According to r2SCAN meta-GGA, In6P3As2Sb (space group P-4m2) (-3.6% uniaxial strain along [110]) has a ΔE vs. the undeformed cell of 6.199 meV/atom and a uniaxial stress (tension positive) of -1.817 GPa.
According to DFT (PBEsol), MoCoSi (space group Amm2) (+1.5% uniaxial deformation along [001]) has a mean atomic volume of 12 A^3/atom.
At the r2SCAN meta-GGA level, CdZn3O4 (space group Pm) (-3% biaxial strain in the (001) plane) shows a CBM effective mass of 0.14 m_0.
At the DFT (PBE) level, Fe$_3$NiSi$_8$ (space group Pmmm) shows a mean atomic volume of 13 A^3/atom.
According to DFT (PBEsol), Ta$_3$SbS$_{10}$ (space group P4mm) has a mean density of states in a window of roughly ±0.4 eV centred on E$_F$ of 0.292 states/eV per atom.
At the rVV10 level, tungsten dioxide (space group P6$_3$/mmc) shows a mean atomic volume of 12 A^3/atom. Experimentally, WO2 (P21/c) has a volume of 11.09 Å³/atom (diffraction).
According to DFT (PBEsol), aluminum telluride (space group R3) (remark: doubtful) has a total (electronic + ionic) dielectric constant of 13.
At the PET-MAD-S 1.6 (machine-learned potential) level, Cd2PCl (space group P3m1) shows a mean atomic volume of 28 A^3/atom.
At the SevenNet-l3i5 (machine-learned potential) level, CdZnSnO$_4$ (space group Pmma) (-1.5% uniaxial deformation along [001]) shows a ΔE vs. the undeformed cell of 1.025 meV/atom and a uniaxial stress (tension positive) of -1.613 GPa.
At the MACE-MPA-0 (machine-learned potential) level, Ba$_2$PbHfO$_6$ (space group P4/mmm) (remark: without LO-TO splitting) shows a highest-frequency Γ mode without LO–TO splitting of 645 cm⁻¹.
At the DFT (PBE) level, Mo$_2$CoS$_4$ (space group C2/m) shows a length of lattice vector a of 12.38 Å, a lattice constant b of 3.202 Å, a unit-cell parameter c of 5.920 Å, a crystal density of 5.902 g/cc, an average distance from each atom to its closest neighbor of 2.332 Å and a ∠(a, c) of the conventional cell of 114.7 degrees. Measurements on Mo2CoS4 (C2/m) find a = 13.091, b = 3.277, c = 5.897 Å (diffraction, on the paper's own axes).
According to DFT (PBEsol), NiAl2 (space group C2/m) has a length of lattice vector a of 12.80 Å, a lattice constant b of 2.837 Å, a unit-cell parameter c of 4.445 Å, a crystal density of 4.720 g/cc, an average distance from each atom to its closest neighbor of 2.478 Å and a ∠(a, c) of the conventional cell of 100.9 degrees.
According to DFT (PBEsol), Pt$_2$Pd$_2$GeSi$_3$ (space group Pm) (-2.4% biaxial strain in (001), no Poisson relaxation) has a mean density of states in a window of roughly ±0.2 eV centred on E$_F$ of 0.269 states/eV per atom, a ΔE vs. the undeformed cell of 22.24 meV/atom and a mean in-plane stress σ$_∥$ (positive = tensile) of -10.44 GPa.
According to r2SCAN meta-GGA, Ta2NbW3 (space group Cmmm) (-1% biaxial strain in the (001) plane) has a mean atomic volume of 17 A^3/atom.
According to DFT (PBE), Hf$_3$RuN$_4$ (space group R$\bar{3}$m) (in the Hf$_3$NbN$_4$ lattice) has a computed electronic band gap of 0.0 eV.
According to DFT (PBEsol), silica (space group P6$_2$22) (+2% uniaxial deformation along [0001]) has a ΔE vs. the undeformed cell of 1.655 meV/atom and a uniaxial stress (tension positive) of 1.971 GPa.
At the DFT (PBE) level, Pb$_3$Zr$_2$HfO$_9$ (space group Amm2) shows a mean atomic volume of 15 A^3/atom.
According to DFT-LDA, SnSi$_2$ (space group Cm) has a formation energy from the elements of 0.1 eV per atom.
According to DFT (PBEsol), Ge$_2$ScSb$_3$Te$_4$Se$_4$ (space group Cm) has a crystal density of 5.866 g/cc, an average distance from each atom to its closest neighbor of 2.726 Å, a length of lattice vector a of 13.05 Å, a lattice constant b of 5.745 Å, a unit-cell parameter c of 11.76 Å and a ∠(a, c) of the conventional cell of 117.5 degrees.
At the DFT (PBEsol) level, WMo (space group Cmmm) shows a mean density of states in a window of roughly ±0.2 eV centred on E$_F$ of 0.526 states/eV per atom, a ⟨v$_F$⟩ of 7.993 10⁵ m/s and a total energy with respect to the Ama2 structure of -96.00 meV/atom.
According to HSEsol, a sheet of V2O5 has an electron affinity χ of 7.0 eV.
According to PBE+rVV10L, cubic cesium antimonide (-3% strain along [110], no Poisson relaxation) has a CBM effective mass of 0.15 m_0.
At the DFT-LDA level, Ba$_2$VRuO$_6$ (space group P4/mmm) shows a mean density of states in a window of roughly ±0.2 eV centred on E$_F$ of 0.473 states/eV per atom and a maximum atom-resolved spin moment of 0.673 μ_B.
At the DFT (PBEsol) level, CdZnSn$_2$O$_6$ (space group R3) ((10$\bar{1}$0) plane strained biaxially by -1.5%) shows a CBM effective mass of 0.18 m_0.